Calculated properties

With PBE, we obtain for ZrMn2 (P63/mmc) (on the lattice of TiMn2) a density of states within about 0.4 eV of the Fermi level of 1.230 states/eV per atom.

With PET-OMat-S (machine-learned potential), we obtain for monoclinic B4 Fe3 Os1 (#6) (-1% biaxial strain in the (001) plane) an energy relative to the unstrained cell of 1.629 meV/atom and a mean in-plane stress, positive in tension of -2.989 GPa.

In the lab, LiI (P63mc) shows an optical gap of 6.12 eV (film, exciton spectrum). Calculations on LiI (P63mc) (-0.75% biaxial strain in the (0001) plane) with GW (G0W0@PBE) yield a calculated smallest direct gap of 6.422 eV.

Calculations on orthorhombic O6 Pb2 Ti1 Zr1 (#25) (at 5 GPa) with r2SCAN yield a volume of 13.3 Å³ per atom.

With Stillinger-Weber (force field), we obtain for HgZnSe2 (P3m1) (P3m1 order with 38% unlike pairs) an elastic constant C44 of 17.84 GPa, a highest zone-centre vibration of the computed cell of 320.9 cm⁻¹ and an energy relative to the P3m1 order with 25% unlike pairs of 0.002 meV/atom.

Calculations on a freestanding sheet of Cd1 H2 O2 with PBEsol yield an ionization potential of 4.28 eV.

With PBEsol, we obtain for FePd3 (P4/mmm) (remark: not the ground state) a volume of 13.9 Å³ per atom.

With PBEsol, we obtain for monoclinic O5 Ti1 W1 (#6) (at 5 GPa) a calculated band gap of 1.34 eV.

With PBE, we obtain for rhombohedral Al2 S3 (#148) a lowest optical phonon at the zone centre (negative if imaginary) of 160.8 cm⁻¹.

With PBE+D3(BJ), we obtain for TaMoS2Se2 (P3m1) (-2.25% biaxial strain in the (0001) plane, other dimensions held) a mean distance to the nearest neighbour of 2.460 Å, a shortest distance from Ta to its first shell of neighbours of 2.433 Å and a longest distance from Ta to its first shell of neighbours of 2.569 Å.

When unstrained Bi (rhombohedral, R-3m) is measured, the highest zone-centre phonon is 90 cm⁻¹ (single crystal, 300 K, Raman scattering). With PBEsol, we obtain for rhombohedral Bi (-1.5% biaxial strain in the (0001) plane) (remark: without LO-TO splitting) a highest zone-center phonon frequency of 99 cm⁻¹.

Calculations on VIr2NbO8 (Pm) with PET-OMat-S (machine-learned potential) (remark: without LO-TO splitting) yield a highest zone-center phonon frequency of 731 cm⁻¹.